When Li2GeMoO6 in R-3 is calculated with optB88-vdW, the orientationally averaged effective hole mass (harmonic average) is 2.075 m₀.
When HfSiC2 in P6_3mc is calculated with SevenNet-0 (machine-learned potential), the elastic constant C44 is 45.30 GPa, the ν_H is 0.341, the longitudinal acoustic velocity (polycrystalline average) is 6.181 km s⁻¹, the speed of sound (shear waves, polycrystal) is 3.038 km s⁻¹ and the θ_D from elastic constants is 431.8 K.
We ran PBEsol on purple plague (Al2Au) in Fm-3m (remark: without LO-TO splitting) and found that its highest Γ-point phonon frequency is 266 cm⁻¹.
When SiGe3 in P3m1 (+1.5% biaxial strain parallel to (0001)) is calculated with PBE, the strain energy E_s is 5.215 meV/atom and the direction-averaged in-plane stress σ_ip (positive for tension) is 2.320 GPa.
We ran PBE0@PBE on demicheleite-(Cl) (BiSCl) in Pnma (-0.5% biaxial strain in the (001) plane) and found that its calculated smallest direct gap is 3.313 eV. In the lab, unstrained BiSCl (SbSI type, Pnma) shows a band gap of 1.89 eV.
When InGaAsSb in Cm (+2% biaxial strain parallel to (010)) is calculated with PET-OMat-S (machine-learned potential), the cell volume per atom is 30.7 Å³ per atom.
We ran PBE on BiAl3O6 in R3 and found that its elastic constant C13 is 81.77 GPa, its elastic constant C33 is 291.8 GPa, its elastic constant C44 is 73.09 GPa, its ν_H is 0.285, its longitudinal acoustic velocity (polycrystalline average) is 6.799 km s⁻¹ and its speed of sound (shear waves, polycrystal) is 3.731 km s⁻¹.
When YScN2 in I4_1/amd is calculated with PBE (remark: doubtful: the gap is so narrow that the bands may be crossed or inverted), the calculated energy gap is 0.11 eV.
We ran PBE+U on Na2CoGeO4 in Pmn2_1 (+2% biaxial strain parallel to (100)) and found that its net magnetization is 0.38 μB per atom.
When CuAuSn6Bi2 in C2 is calculated with PBE, the calculated energy gap is 0.00 eV.
We ran HSEsol on GeSiN2O in Cc and found that its calculated energy gap is 5.21 eV.
When Ni3Sn2Bi2 in Cm is calculated with SevenNet-0 (machine-learned potential), the Voigt–Reuss–Hill shear modulus is 18.18 GPa, the Hill Young's modulus E_H is 50.89 GPa, the ν_H is 0.400, the longitudinal acoustic velocity (polycrystalline average) is 3.301 km s⁻¹, the speed of sound (shear waves, polycrystal) is 1.351 km s⁻¹ and the θ_D from elastic constants is 168.3 K.
When Nb2Si3C5 in R3m (ε_[0001] = +2%, uniaxial) is calculated with PBE, the density of states within about 0.2 eV of the Fermi energy is 0.415 states/eV per atom.
We ran PBEsol on Ge3Sn3N8 in R-3m (+1% biaxial strain parallel to (11-20)) and found that its a-axis lattice constant is 6.160 Å, its unit cell dimension c is 15.11 Å, its D_calc is 6.934 g/cm³, its mean nearest-neighbour distance is 1.987 Å, its shortest N–neighbor distance in the first coordination shell is 1.891 Å and its longest N bond length in the first coordination shell is 2.176 Å.
When Bi2RuAlO6 in P4/mmm is calculated with PBE (remark: doubtful: it includes the strain energy of another functional's geometry), the heat of formation is -1.37 eV per atom.
We ran MACE-MPA-0 (machine-learned potential) on SrNi2As2 in I4/mmm (+2.4% biaxial strain in the (001) plane) and found that its strain energy E_s is 6.902 meV/atom and its direction-averaged in-plane stress σ_ip (positive for tension) is 2.571 GPa.
We ran PBE0@PBE on β-germanium(IV) nitride in P6_3/m (+1.5% (0001) biaxial strain, out-of-plane dimension fixed) and found that its calculated energy gap is 3.75 eV.
We ran PBE on RuCo4Cu in C2/m (+2.4% uniaxial strain along [100], other dimensions held) and found that its net magnetization is 1.07 μB per atom.
When W3MoS4Se4 in Pm is calculated with LDA, the calculated smallest direct gap is 1.154 eV.
We ran LDA on IrO2 in P42/mnm and found that its cell volume per atom is 10.3 Å³ per atom. Measurements on IrO2 (P42/mnm) find a volume of 10.68 Å³/atom (diffraction).
When Ga3AlSb4 in Amm2 (+2% uniaxial strain along [010]) is calculated with PBE, the strain energy E_s is 2.726 meV/atom and the axial stress under uniaxial loading (tensile positive) is 1.405 GPa.
We ran PBEsol on W3Mo5N8 in P-6m2 (pressurized to 10 GPa) and found that its density of states within about 0.4 eV of the Fermi energy is 0.370 states/eV per atom.
We ran PBEsol on AgNa4Cl5 in Immm (-4.5% (001) biaxial strain, out-of-plane dimension fixed) and found that its strain energy E_s is 23.66 meV/atom and its direction-averaged in-plane stress σ_ip (positive for tension) is -4.067 GPa.
When CoNiAl2 in P2_1 is calculated with EAM (force field), the cell volume per atom is 11.7 Å³ per atom.